1. hcp Ag in P63/mmc: PBEsol+D3(BJ) (remark: without LO-TO splitting) highest-frequency Γ mode without LO–TO splitting 199 1/cm
2. FeSe in Fm-3m: r2SCAN+rVV10 (remark: not the ground state) N(E) within ~0.2 eV of EF 1.488 states/eV per atom, mean Fermi speed 2.430 10⁵ m/s, degree of spin polarisation around EF -72.75 %, maximum local spin moment 3.386 μ_B
3. MgNiO2 in R-3m: PBE average volume per atom 9.4 Å3/atom
4. orthorhombic InS, initial structure: P21/c: PBEsol average volume per atom 23.0 Å3/atom [observed: volume 23.29 Å³/atom (diffraction)]
5. LaZn in Pm-3m: PBEsol N(E) within ~0.2 eV of EF 1.000 states/eV per atom, mean Fermi speed 4.421 10⁵ m/s, Hill shear modulus 27.27 GPa, Hill Young's modulus EH 69.89 GPa, elastic modulus C11 73.98 GPa, elastic modulus C12 42.97 GPa
6. WMoS2Se2 in P-6m2, -4.5% biaxial strain in the (0001) plane, other dimensions held: GFN1-xTB (tight binding) energy difference ΔE with respect to the unstrained lattice 49.75 meV per atom, average in-plane normal stress (+ tensile, − compressive) -10.68 GPa
7. Al2O6ScY in Imm2: PBEsol ΔEf -3.33 eV atom⁻¹
8. Pd4GeSi in P-6, -1.5% biaxial strain in the (0001) plane: r2SCAN ε⊥ (normal to the (0001) plane) 2.447 %
9. ordered In0.5Al0.5S0.75Se0.25 in Pm, (010) plane strained biaxially by +0.75%: PBEsol mh* (harmonic average over directions) 0.532 mₑ, energy difference ΔE with respect to the unstrained lattice 0.733 meV per atom, average in-plane normal stress (+ tensile, − compressive) 0.736 GPa
10. PdSi4Ti2W in Pm: PBEsol N(E) within ~0.2 eV of EF 0.654 states/eV per atom
11. MoSe2, isolated sheet, +2% in-plane uniaxial strain perpendicular to the shortest lattice vector: SCAN IP 5.60 eV
12. ordered Mg0.25Cd0.25Zn0.5S in Pm: RPBE+D3 ΔEf -0.93 eV atom⁻¹